DFT results

AlAs2Ga3P2 [Pm], under biaxial strain of +0.8% in the (001) plane
functional: HSE06@PBE
calculated electronic band gap: 1.8 eV

cesium tin iodide [Pm-3m], at the lattice parameters of CsSnBr3
functional: WC
calculated electronic band gap: 0.0 eV

Mo [Im-3m], at 20 GPa
functional: DFT-LDA
calculated electronic band gap: 0.0 eV
experiment: Mo (Im-3m) at ambient pressure: band gap = 0 eV (a metal, no gap)

Al2AsSb [R3m]
functional: rVV10
calculated electronic band gap: 0.2 eV